DFT results

A phosphorus-for-selenium substitution (PSe) in Pb2 Se1 Te1 (space group Pmm2) (1 in every 8 substituted) was studied in HSE06, where its calculated widest gap near the Fermi level equals 0.783 eV and its calculated gap between filled and empty levels equals 0.000 eV. Experimentally, undoped PbSe0.5Te0.5 (alloy, Fm-3m) has a band gap of 0.3 eV (300 K, optical gap).